RbAsSe2 (P21/c); r2SCAN+rVV10; V/N 34.0 Å^3/atom; vs experimental value: RbAsSe2 (C2/c): volume = 32.94 Å³/atom (diffraction)